Simulation summary

Mn5C2 (space group C2/c) by GGA-PBEsol -> volume 9 Å³ per atom; vs experiment: volume = 9.66 Å³/atom (298 K, diffraction)
HfZrSnTe6 (space group P3m1) by rev-vdW-DF2 -> volume 31 Å³ per atom
Pd₈Ag₃ (space group C2/m, no. 12) by GGA-PBEsol -> volume 15 Å³ per atom
1T-PdSe₂, +1.2% [0001] uniaxial strain by HSE12s -> volume 20 Å³ per atom; vs experiment: unstrained PdSe2 (Pbca): volume = 21.20 Å³/atom (diffraction)